Computed values

Formula & Space group & System & Method & Remark & Result & expt. \\
\hline
LiZrRhGe & F-43m & - & WC & doubtful & electron band mass 4.84 m_e & - \\
SiGe & Pmma & (010) biaxial strain, ε = +4.5% & r²SCAN & - & maximum first-shell Si–neighbour separation r_max 2.457 Å; lattice strain Δd/d0 of the (010) planes -1.568 % & - \\
CaBr4 & P-1 & - & PET-MAD-S 1.6 (machine-learned potential) & - & volume per atom 31.7 Å³ per atom & - \\
Ta2WV & P4/mmm & - & PET-OMAD-S (machine-learned potential) & - & elastic stiffness c44 33.79 GPa; VRH Poisson's ratio 0.409; longitudinal wave velocity of the polycrystalline aggregate 3.982 km s⁻¹; vt (polycrystal) 1.560 km s⁻¹; Debye temperature from elastic constants 209.0 K & - \\
In4GaP3As2 & Imm2 & - & GGA-PBEsol & - & volume per atom 25.3 Å³ per atom & - \\
Cs2Na3LiBiAs & Pm & - & r2SCANh & - & calculated smallest direct gap 0.877 eV & - \\
CdRhF6 & R-3 & constrained to the HgRhF6 lattice & GGA-PBEsol & without LO-TO splitting & highest Γ-point phonon frequency 589 cm-1 & - \\
Al3NP2 & P-4m2 & - & GGA-PBEsol & - & elastic stiffness c33 129.7 GPa; elastic stiffness c44 67.86 GPa; VRH Poisson's ratio 0.284; Vickers hardness HV from an empirical formula 8.279 GPa; longitudinal wave velocity of the polycrystalline aggregate 8.299 km s⁻¹; vt (polycrystal) 4.556 km s⁻¹ & - \\
Ru4Ni2AlGa5 & I4mm & - & vdW-DF & doubtful: it includes the strain energy of another functional's geometry & formation energy -0.21 eV atom⁻¹ & - \\
PbCdSSe & R3m & - & HSE & - & calculated smallest direct gap 1.504 eV & - \\
K2Cd2OSe2 & C2/m & - & MACE-MPA-0 (machine-learned potential) & - & volume per atom 26.7 Å³ per atom & - \\
Se2S & C2 & - & MACE-MPA-0+D3(BJ) (machine-learned potential) & - & formation energy 0.01 eV atom⁻¹ & - \\
CsZnSbBr5Cl & P1 & - & r²SCAN & - & formation energy -1.24 eV atom⁻¹ & - \\
NiAs-type IrSn & - & - & GAM & - & frequency of the lowest Γ-point optical mode (negative values denote imaginary frequencies) 101.1 cm-1 & - \\
Pt3Au6ZnHg2 & Cmm2 & (100) biaxial strain, ε = -1% & HSEsol & doubtful & strain energy per atom 1.566 meV/atom & - \\
Ta2V2CN3 & Pm & - & DFT-LDA & - & calculated E_gap 0.00 eV & - \\
Ga6PSb5 & P3m1 & - & r²SCAN & - & formation energy -0.22 eV atom⁻¹ & - \\
In7Sn2 & P-31m & - & PET-OMAD-S (machine-learned potential) & - & volume per atom 25.8 Å³ per atom & - \\
cubic antiperovskite Ca3GeO & Pm-3m & - & GGA-PBEsol & - & volume per atom 20.4 Å³ per atom & volume = 21.14 Å³/atom (diffraction) \\
GeSb2Te4 & R3m & +2% uniaxial deformation along [11-20] & r2SCAN+rVV10 & without LO-TO splitting & highest Γ-point phonon frequency 183 cm-1 & GeSb2Te4 (alloy, R-3m): highest zone-centre phonon = 172.5 cm⁻¹ (film, Raman scattering at 633 nm) \\
VPtGe & P21/m & (100) biaxial strain, ε = +4.5% & GGA-PBEsol & - & frequency of the lowest Γ-point optical mode (negative values denote imaginary frequencies) 75.90 cm-1 & - \\
BaHAt & P4/nmm & - & HSE & - & calculated E_gap 3.55 eV & - \\
Sr2CuGe & Amm2 & - & r²SCAN & - & electronic density of states near the Fermi level (within about 0.2 eV) 0.563 states/eV per atom; ⟨vF⟩ 3.552 10⁵ m/s; direction-averaged ωp 2.895 eV; ⟨ρλ⟩ (orientational average) 24.36 10⁻¹⁶ Ω m² & - \\
CoNi2 & I4/mmm & - & mBEEF & - & volume per atom 10.5 Å³ per atom & - \\
Mg3Zn3S5Se & P3m1 & - & PET-OMAD-S (machine-learned potential) & - & frequency of the lowest Γ-point optical mode (negative values denote imaginary frequencies) 31.93 cm-1; average κL at 300 K 9.191 W/(m·K); lattice thermal conductivity κ⊥ (normal to c) at 300 K 10.82 W/(m·K); lattice thermal conductivity κL along c at 300 K 5.938 W/(m·K); isotropic average of the lattice thermal conductivity tensor at 300 K in the absence of isotopic disorder 9.528 W/(m·K) & - \\
K3LaTb2S6 & C2/m & - & r²SCAN & - & calculated E_gap 1.29 eV & - \\
Mg2TiO4 & P-3m1 & shear strain of +3% between the [1-100] and [0001] directions & GGA-PBEsol & without LO-TO splitting & highest Γ-point phonon frequency 758 cm-1 & unstrained Mg2TiO4 (alloy, Fd-3m): highest zone-centre phonon = 728 cm⁻¹ (Raman spectroscopy) \\
WPtCu & P4/nmm & (110) biaxial strain, ε = -1% & GGA-PBEsol & without LO-TO splitting & highest Γ-point phonon frequency 244 cm-1 & - \\
CdRu2Al3 & P4/mmm & - & PET-OMAD-S (machine-learned potential) & - & formation energy -0.46 eV atom⁻¹ & - \\
Cs2GeClBr5 & I4mm & - & GGA-PBEsol & - & electron band mass 0.39 m_e & - \\
La2H2Te2SeS & Pm & - & N12-SX & - & volume per atom 27.4 Å³ per atom & - \\
FeIr2Rh & I-4m2 & - & PET-OMat-S (machine-learned potential) & without LO-TO splitting & highest Γ-point phonon frequency 218 cm-1 & - \\